* ordered AlSb0.8As0.2 (I-4, tetragonal): GGA-PBE E_f -0.2 eV atom⁻¹
* NbVAs4 (Cm): PET-OMat-S (machine-learned potential) minimum optical phonon frequency ω_min at the Γ point (imaginary modes negative) 131.0 1/cm
* sphalerite ZnSe: GGA-PBE computed E_gap 1.2 eV [observed: band gap 2.67 eV (zincblende)]
* Mg3O2Se (P-3m1, trigonal), nitrogen substituting for oxygen, substituted fraction x = 1/8: GGA-PBEsol (remark: doubtful: it includes the strain energy of another functional's geometry) substitution energy 2.2 eV
* ZrVZn (Imma, orthorhombic): GGA-PBE crystallographic density Dx 6.814 g/cm^3, average nearest-neighbor distance ⟨dNN⟩ 2.669 Å, unit-cell parameter a 4.880 Å, b 5.407 Å, lattice constant c 7.667 Å, average nearest-neighbor distance around V (CN = 6) 2.576 Å
* Mo3ReS5Te3 (Cm, monoclinic): PBE+D3(BJ) average volume per atom 20 Å³/atom
* Al2SbBi (Pm), neutral Sb-on-Al antisite (site 6 of 6), 24-atom cell, from the pure elements: GGA-PBE (remark: doubtful) E_form 1.3 eV
* NiCu2Al3 (P-3m1): EAM (force field) elastic stiffness constant C11 116.5 GPa, elastic stiffness constant C12 51.76 GPa, elastic stiffness constant C13 31.17 GPa, elastic stiffness constant C33 136.9 GPa, elastic stiffness constant C44 12.05 GPa
* HfTi2Si3O12 (P1, triclinic): GGA-PBE (remark: doubtful: it includes the strain energy of another functional's geometry) E_f -2.9 eV atom⁻¹
* YNb5VSn6 (Cmm2, orthorhombic): r²SCAN crystallographic density Dx 8.049 g/cm^3, average nearest-neighbor distance ⟨dNN⟩ 2.897 Å, unit-cell parameter a 5.758 Å, b 9.908 Å, lattice constant c 9.521 Å, average nearest-neighbor distance around Nb (CN = 10) 2.906 Å
* Fe2CoPt(010) surface (Immm, orthorhombic), slab thickness = 8.5 Å: DFT-LDA total magnetic moment per atom 1.9 μ_B/atom
* Ga2AlBi3 (P3m1), Mg substituting for Al, 1 in 4: GGA-PBEsol average DOS within approximately ±0.4 eV of the Fermi level 0.174 states/eV per atom
* PdPtGe (Cm, monoclinic), arsenic substituting for germanium (next to 4 Pd and 5 Pt), substituted fraction x = 1/9: optB88-vdW substitution energy 0.6 eV
* ZrNbCN(11-20) surface (R3m, rhombohedral), slab thickness = 9.6 Å: GGA-PBEsol specific surface energy 2.9 J/m^2
* ordered In0.5Ga0.5S (P-3m1, trigonal), 2D slab, 3-layer stack: PBE+D3(BJ) (remark: doubtful) valence band maximum below the vacuum level 6.1 eV
* FeCoB(110) surface (Fmmm, orthorhombic), slab thickness = 7.1 Å: r²SCAN+rVV10 work function Φ 4.3 eV
* zinc blende GaBi(110) surface, slab thickness = 6.8 Å: PBE+D3(BJ) work function Φ 4.2 eV
* WMoSSe3 (P3m1, trigonal), indium substituting for molybdenum, substituted fraction x = 1/4: PBE+D3(BJ) unit-cell parameter a 3.316 Å, lattice constant c 12.47 Å, avg. dopant–NN distance (6 neighbors) 2.625 Å, ΔV/V (per-atom volumes) 3.338 %
* rock-salt HfC (Fm-3m), (001) surface, 20.7 Å film: PET-OMAD-S (machine-learned potential) specific surface energy 1.9 J/m^2 [observed: HfC (phase not stated): mean surface energy 2.13 J/m² (1723 K, multiphase equilibrium)]
* MgNiF4(100) surface (Cmmm, orthorhombic), slab thickness = 13.2 Å: GGA-PBEsol (remark: doubtful: it includes the strain energy of another functional's geometry) specific surface energy 0.7 J/m^2
* BN(110) surface (F-43m, cubic), slab thickness = 16.6 Å: GGA-PBEsol computed Eg^dir 2.919 eV [observed: BN (hexagonal (layered), P63/mmc): smallest direct gap 6.42 eV (film, 300 K, photocurrent excitation spectroscopy)]
* CV2 (P-3m1, trigonal): PET-OMat-S (machine-learned potential) average volume per atom 11 Å³/atom [observed: CV2 (Pbcn): volume 10.99 Å³/atom (diffraction)]
* CaSO4 (F-43m, cubic): SevenNet-l3i5 (machine-learned potential) E_f -2.1 eV atom⁻¹ [observed: CaSO4 (Cmcm): formation enthalpy -1432.7 kJ/mol (298 K)]
* PdPtSTe (R3m, rhombohedral): r²SCAN+D3(BJ) average DOS within approximately ±0.4 eV of the Fermi level 0.512 states/eV per atom
* MnTi2SnO6 (R3, rhombohedral), neutral manganese vacancy, 40-atom host supercell: GGA-PBEsol mean outward NN displacement Δr around the defect 0.187 Å, largest atomic shift in the host crystal 0.431 Å
* alpha-quartz SiO2 (P3221): rigid-ion Morse (force field) average volume per atom 13 Å³/atom [observed: volume 12.57 Å³/atom (diffraction)]
* ordered Hf0.5Ti0.5O2(001) surface (P2/c, monoclinic), slab thickness = 7.7 Å: HSE computed Eg^dir 3.791 eV
* ordered Hf0.5Ti0.5N (P-6m2, hexagonal): GGA-PBEsol minimum optical phonon frequency ω_min at the Γ point (imaginary modes negative) 189.1 1/cm
* Sn3GeO8 (Cmmm), neutral O vacancy (site 1 of 3), 24-atom cell, from the pure elements: MACE-MPA-0 (machine-learned potential) E_form 4.1 eV
* Sr2TiNbO6 (P4/mmm, tetragonal): vdW-DF (remark: doubtful: it includes the strain energy of another functional's geometry) E_f -3.3 eV atom⁻¹
* WMo2(001) surface (Fmmm, orthorhombic), slab thickness = 13.3 Å: GGA-PBEsol specific surface energy 3.2 J/m^2
* SnSSe (Cm), sheet, 1 layer: HSE06@PBE (remark: doubtful) valence band maximum below the vacuum level 6.6 eV